Calculated properties

| crystal | symmetry | case | functional | remark | vacuum work function [eV] | lab value |
|---|---|---|---|---|---|---|
| CoNi2Si6(100) | C2/m, No. 12 | t_film = 7.6 Å | r2SCAN | - | 4.98 | - |
| Mg5Ga4Al4(100) | I4/m, No. 87 | t_film = 7.7 Å | r2SCAN | - | 3.82 | - |
| Hf2SnS5Se | - | In substituting for Hf (next to 6 S) in a sheet, 1 in 6 | LDA | doubtful | 6.63 | - |
| Rh5Ge2Si(100) | Pbam, No. 55 | t_film = 13.4 Å | rev-vdW-DF2 | - | 4.78 | - |
| orthorhombic IrSi(110) | - | t_film = 8.4 Å | PBEsol | - | 4.94 | IrSi (Pnma): work function 5.08 eV (photoemission in UHV) |
| CoPt3(110) | Pmmm, No. 47 | t_film = 8.8 Å | HSE06 | - | 5.29 | - |
| Ti5Ru4Cu(110) | P4/m, No. 83 | t_film = 14.4 Å | PBEsol | - | 3.89 | - |
| ZrPd2Cu(001) | Pmmn, No. 59 | t_film = 9.7 Å | LDA | - | 4.11 | - |